Calculated properties

Formula; Symmetry; Case; Theory; Remark; Result; measured
InV3C2; P63/mmc; point defect v_{In}[0], calculated in a cell of 48 atoms; r²SCAN; -; "average outward movement of the atoms coordinating the defect site 0.002 Å; maximum change in position of a host atom 0.040 Å"; -
TiSiC2; R3m; vanadium on the Ti site (site 2 of 2), 1/8 substitution; revTPSS; doubtful: it includes the strain energy of another functional's geometry; energy of substitution 0.69 eV; -
In3CuSr; I4mm; (100) slab, 6.7 Å thick layer; r2SCAN+SOC; doubtful: it includes the strain energy of another functional's geometry; surface formation energy 0.78 J/m2; -
omega-WB2; -; point defect Te_{B} (site 2 of 3), 1/32 substitution; r2SCAN+SOC; -; average DOS within approximately ±0.4 eV of the Fermi level 0.292 states/eV per atom; -
Ru4TaTi3; P4/mmm; -; GGA-PBEsol; -; V/N 14.5 A^3/atom; -
RuRh3; -; (100) film, about 8 Å thick, with Co for the outermost Ru; GGA-PBEsol; -; "average DOS within approximately ±0.2 eV of the Fermi level 1.611 states/eV per atom; spin polarisation near the Fermi level -15.90 %; largest on-site spin moment 1.884 Bohr magnetons"; -
Ba3Al2Ge4; C2/m; -; PET-MAD-S 1.6+D3(BJ) (machine-learned potential); -; "VRH shear modulus G 31.80 GPa; E_Hill 77.84 GPa; ν_VRH 0.224; longitudinal sound velocity v_l (polycrystalline) 4.120 km/s; speed of sound (shear waves, polycrystal) 2.458 km/s; Debye temperature derived from elastic moduli 271.6 K"; -
InRu3Sc4; P4/mmm; point defect Zr_{Sc}, 1/16 substitution; r2SCAN+SOC; doubtful: it includes the strain energy of another functional's geometry; energy of substitution -0.09 eV; -
PdPt4MnAs; P4/mmm; point defect Mo_{Mn}, 1/4 substitution; MACE-MPA-0 (machine-learned potential); -; energy of substitution 0.67 eV; -
ordered Ni3Cu2Al0.5Ga0.5; C2/m; -; SevenNet-l3i5 (machine-learned potential); doubtful: the cell and its end members may not have kept one structure; ΔE_mix vs. P-3m1 Ni3Cu2Ga and P-3m1 Ni3Cu2Al -0.109 meV per atom; -
Fe4Ge; I4/m; -; r²SCAN; -; "average DOS within approximately ±0.2 eV of the Fermi level 0.544 states/eV per atom; spin polarisation near the Fermi level -29.99 %; largest on-site spin moment 2.508 Bohr magnetons"; -
ordered MgSiP1.5As0.5; C2; point defect Te_{P} (site 2 of 2), 1/12 substitution; AM05; -; "calculated widest band gap in the vicinity of the Fermi level 1.165 eV; calculated energy gap between occupied and unoccupied states 0.000 eV"; -
Ac2GeI2; R-3m; point defect Sn_{Ge}, 1/7 substitution; MACE-MPA-0 (machine-learned potential); doubtful: it includes the strain energy of another functional's geometry; energy of substitution 0.30 eV; -
ordered W0.5Mo0.5Pt; P4/mmm; point defect V_{Pt}[0], calculated in a cell of 32 atoms; HSE; doubtful: the average over energy may be far from the value at the Fermi level itself, and can even change the other way; average DOS within approximately ±0.4 eV of the Fermi level 0.514 states/eV per atom; -
Ni7PtCo2Fe2; P4/mmm; -; r²SCAN; -; "length of lattice vector a 3.550 Å; cell parameter along the c axis 10.69 Å"; -
Mg5Zn; P4/mmm; -; GGA-PBEsol; -; formation enthalpy -0.01 eV/atom; -
ordered W0.5Mo0.5S0.5Se1.5; Pmm2; point defect Cl_{S}, 1/8 substitution; evGW0@r2SCAN; doubtful; "calculated widest band gap in the vicinity of the Fermi level 0.568 eV; calculated energy gap between occupied and unoccupied states 0.568 eV"; -
Ca4PdAu2Ag; R-3m; (11-20) surface, 12.6 Å film; r²SCAN; -; surface formation energy 0.70 J/m2; -
layered perovskite Sr2RuO4; I4/mmm; -; HISS+SOC; doubtful; calculated E_g 0.52 eV; -
V7Si; I4/mmm; -; DFT-LDA; -; average DOS within approximately ±0.2 eV of the Fermi level 1.392 states/eV per atom; -
Al3Co4Hf; P4/mmm; point defect Zr_{Hf}, 1/4 substitution; GGA-PBEsol; -; "average DOS within approximately ±0.4 eV of the Fermi level 0.595 states/eV per atom; spin polarisation near the Fermi level 11.02 %; net spin magnetisation per cell 2.65 Bohr magnetons; largest on-site spin moment 0.195 Bohr magnetons"; -
CrRh2; -; (10-10) film, about 12 Å thick, with Pd for the outermost Rh; GGA-PBEsol; -; vacuum work function 4.87 eV; -
CoCu2SiO5; C2/m; -; HSE; -; "calculated widest band gap in the vicinity of the Fermi level 3.021 eV; calculated energy gap between occupied and unoccupied states 3.021 eV; largest on-site spin moment 2.693 Bohr magnetons"; -
Au3TaSe2S2; Cmm2; -; GGA-PBEsol; -; formation enthalpy -0.33 eV/atom; -
IrRuSrSi2; I-4m2; -; MACE-MPA-0 (machine-learned potential); -; formation enthalpy -0.81 eV/atom; -
ordered Cd0.6Zn0.4Te; Cm; (010) slab, 8.9 Å thick layer; HISS; -; calculated direct gap E_g,dir 2.656 eV; Cd0.6Zn0.4Te (alloy, F-43m): band gap = 1.84 eV (film, 4.5 K, exciton photoluminescence plus binding energy)
Al4Cu3PtLa2; C222; -; r²SCAN; -; "length of lattice vector a 6.026 Å; length of lattice vector b 6.064 Å; cell parameter along the c axis 10.33 Å"; -
Bi2S2Te; R-3m; -; rVV10; -; "harmonic mean of the directional hole effective masses 0.584 m_0; VRH shear modulus G 20.50 GPa; E_Hill 52.00 GPa; stiffness matrix element C11 79.16 GPa; stiffness matrix element C12 27.51 GPa"; -
Al2Pt7CaBa2; C2/m; point defect Ga_{Al}, 1/6 substitution; r²SCAN; -; "length of lattice vector a 9.755 Å; length of lattice vector b 5.635 Å; cell parameter along the c axis 9.202 Å; mean dopant–neighbour distance over the 6 closest atoms 2.507 Å; volume change per atom 0.072 %"; -
Sn3TaS2Se6; P2/m; -; r2SCAN+D3(BJ)+SOC; -; V/N 25.0 A^3/atom; -
Ti2Si2MoC5; P3m1; point defect Pt_{Ti} (site 1 of 2), 1/8 substitution; rMS-RPBEl; -; average DOS within approximately ±0.4 eV of the Fermi level 0.250 states/eV per atom; -
Zn3Cu2Ca; P6/mmm; point defect Zn_{Cu}[0], calculated in a cell of 36 atoms; GGA-PBEsol; -; average DOS within approximately ±0.4 eV of the Fermi level 0.438 states/eV per atom; -